{"compound": "ScCsS₂", "space_group": "R3m", "system": "neutral point defect V_{S} (site 2 of 2), cell size N_atoms = 28", "method": "mTASK", "total spin magnetic moment of the cell [μB]": 2, "largest local spin magnetic moment μ_spin [μB]": 0.228}
{"compound": "Pt₃CoFe₄ (100) surface", "space_group": "I4/mmm", "system": "9.4 Å thick", "method": "DFT (PBEsol)", "magnetic moment per atom [μ_B/atom]": 1.77}
{"compound": "Bi₂Hg (101̄0) surface", "space_group": "P3̄m1", "system": "11.7 Å thick", "method": "HSE06 hybrid DFT", "density of states within about 0.2 eV of the Fermi energy [states/eV per atom]": 0.446}
{"compound": "IrRuCaSi₂ (100) surface", "space_group": "I4̄m2", "system": "8.2 Å thick", "method": "r2SCAN meta-GGA", "average nearest-neighbor distance [Å]": 2.495, "height difference between the highest and lowest nuclei in the film [Å]": 6.404, "shortest interatomic distance d_min [Å]": 2.323}
{"compound": "Tl₂SeSO₄F₂", "space_group": "Pm", "method": "HSE06 hybrid DFT", "calculated band gap [eV]": 4.43}
{"compound": "InIr₃B", "space_group": "R3̄m", "system": "point defect Mg_{In}, 1-in-7 replacement", "method": "DFT (PBEsol)", "ΔE_sub [eV]": -0.97}
{"compound": "Ta2Co", "space_group": "I4/mcm", "system": "W substituting for Ta, 1 in 16", "method": "DFT (PBEsol)", "ΔE_sub [eV]": 0.34}
{"compound": "Cs₂CO₃", "space_group": "P2₁/c", "system": "neutral point defect V_{O} (site 2 of 3), cell size N_atoms = 24", "method": "DFT (PBEsol)", "calculated width of the largest electronic gap close to E_F [eV]": 1.869, "calculated HOMO-LUMO gap [eV]": 1.869}
{"compound": "ordered Sn₀.₅Ge₀.₅S₀.₂₅Se₁.₇₅", "space_group": "P3m1", "system": "neutral point defect V_{Se} (site 6 of 7), 36-atom supercell, elemental reference states", "method": "HSE06+D3(BJ)", "remark": "doubtful: it includes the strain energy of another functional's geometry", "E_form [eV]": 1.70}
{"compound": "Ga₄Pt₂RhBa", "space_group": "R3̄m", "method": "BEEF-vdW", "calculated band gap [eV]": 0.00}
{"compound": "FePd2S2", "space_group": "Ibam", "method": "r2SCAN meta-GGA", "density of states within about 0.4 eV of the Fermi energy [states/eV per atom]": 0.512}
{"compound": "ULi₃O₄", "space_group": "I4/mmm", "system": "neutral point defect V_{U}, cell size N_atoms = 40", "method": "MS1", "calculated width of the largest electronic gap close to E_F [eV]": 0.947, "calculated HOMO-LUMO gap [eV]": 0.189}
{"compound": "Zr2TaGe2", "space_group": "P4/mbm", "method": "optB88-vdW", "density of states within about 0.4 eV of the Fermi energy [states/eV per atom]": 0.513}
{"compound": "AlGaInSb₃", "space_group": "Amm2", "method": "TM", "density of states within about 0.4 eV of the Fermi energy [states/eV per atom]": 0.346}
{"compound": "NbV4Fe5", "space_group": "P4/mmm", "method": "r2SCAN meta-GGA", "remark": "doubtful", "density of states within about 0.2 eV of the Fermi energy [states/eV per atom]": 0.809, "electron spin polarization in an energy window around E_F [%]": 22.33, "polycrystalline shear modulus in the Voigt-Reuss-Hill approximation [GPa]": 82.26, "polycrystalline Young's modulus (Hill) [GPa]": 201.6, "second-order elastic constant C11 [GPa]": 229.7, "second-order elastic constant C12 [GPa]": 60.12}
{"compound": "CdCa₂I₆", "space_group": "P3̄1m", "method": "r²SCAN+D3(BJ)", "ΔH_f [eV per atom]": -1.72}
{"compound": "3R β-CuCNS", "space_group": "R3m", "system": "B substituting for C, 1 in 13", "method": "r2SCAN meta-GGA", "remark": "doubtful", "total spin magnetic moment of the cell [μB]": 0.500, "largest local spin magnetic moment μ_spin [μB]": 0.100}
{"compound": "Al₃Ir₂La", "space_group": "Cmcm", "system": "neutral point defect Ir_{Al} (5-fold site), 24-atom supercell, elemental reference states", "method": "r2SCAN meta-GGA", "E_form [eV]": 1.40}
{"compound": "MAX-phase GaV₂C (101̄0) surface", "system": "5.0 Å thick", "method": "r2SCAN meta-GGA", "vacuum work function [eV]": 4.49}
{"compound": "ordered Si₃.₅Ge₂.₅C", "space_group": "C2", "system": "neutral point defect V_{C}, 56-atom supercell, elemental reference states", "method": "r2SCAN meta-GGA", "E_form [eV]": 2.31}
{"compound": "VPd", "space_group": "P4/mmm", "method": "r2SCAN meta-GGA", "lowest q = 0 optical phonon frequency ν_opt (minus sign if imaginary) [cm^-1]": 165.1}
{"compound": "Ga₅YLa₄ (110) surface", "space_group": "P4/mmm", "system": "5.2 Å thick", "method": "AM05", "remark": "doubtful", "density of states within about 0.2 eV of the Fermi energy [states/eV per atom]": 0.754}
{"compound": "Mn6BSi2", "space_group": "P-62m", "method": "MACE-MPA-0 (machine-learned potential)", "polycrystalline shear modulus in the Voigt-Reuss-Hill approximation [GPa]": 92.51, "polycrystalline Young's modulus (Hill) [GPa]": 227.7, "second-order elastic constant C11 [GPa]": 245.4, "second-order elastic constant C12 [GPa]": 87.83, "second-order elastic constant C13 [GPa]": 101.9, "second-order elastic constant C33 [GPa]": 196.9}
{"compound": "Rh2NiGa3", "space_group": "P4/mmm", "system": "Zn substituting for Ga (14-fold site), 1 in 12", "method": "r2SCAN meta-GGA", "a [Å]": 3.003, "c [Å]": 8.637, "average nearest-neighbor distance at the 14-coordinate dopant site [Å]": 2.730, "relative change in volume per atom [%]": -0.240}
{"compound": "AlW₂V₃", "space_group": "P4/mmm", "method": "r2SCAN meta-GGA", "a [Å]": 3.123, "c [Å]": 8.862, "calculated density [g/cm3]": 10.52, "average nearest-neighbor distance [Å]": 2.633, "shortest interatomic distance d_min [Å]": 2.609}
{"compound": "Mo₃W₂V₃ (100) surface", "space_group": "Immm", "system": "6.1 Å thick", "method": "r2SCAN meta-GGA", "vacuum work function [eV]": 4.09}
{"compound": "UNi2In", "space_group": "Fm-3m", "system": "(110) surface, 4.5 Å film", "method": "r2SCAN meta-GGA", "remark": "doubtful", "vacuum work function [eV]": 2.86}
{"compound": "orthorhombic BaSiO₃", "method": "r2SCAN meta-GGA", "calculated width of the largest electronic gap close to E_F [eV]": 5.358, "calculated HOMO-LUMO gap [eV]": 5.358}
{"compound": "PtTe₂", "space_group": "C2/m", "system": "2D slab, number of layers: 2", "method": "r²SCAN+D3(BJ)", "remark": "doubtful: the gap is so narrow that the bands may be crossed or inverted", "calculated band gap [eV]": 0.14, "lab value": "PtTe2 (1T monolayer, P-3m1): band gap 0.51 eV (monolayer, film, scanning tunneling spectroscopy)"}
{"compound": "Np₃YSb₄", "space_group": "Pm3̄m", "method": "HSE06 hybrid DFT", "calculated band gap [eV]": 0.00}
{"compound": "ordered NbSnS₃.₅Se₀.₅", "space_group": "P3m1", "system": "point defect Bi_{Nb} (next to 3 S and 3 Se), 1-in-6 replacement", "method": "r²SCAN+D3(BJ)", "a [Å]": 3.608, "c [Å]": 23.58, "average nearest-neighbor distance at the 6-coordinate dopant site [Å]": 2.781, "relative change in volume per atom [%]": 3.007}
{"compound": "Ag₂Cr₂SbS₆ (010) surface", "space_group": "C2/m", "system": "5.4 Å thick", "method": "DFT (PBEsol)", "E_surf [J m-2]": 0.64}